Computed values

Q: What does r²SCAN+rVV10 give for α-lithium iridate?
A: The spin moment at the Ir site is 0.00 Bohr magnetons.
Experimentally, Li2IrO3 (C2/m) has an ordered moment of 0.4 μB (for Ir, 5.9 K, neutron powder diffraction).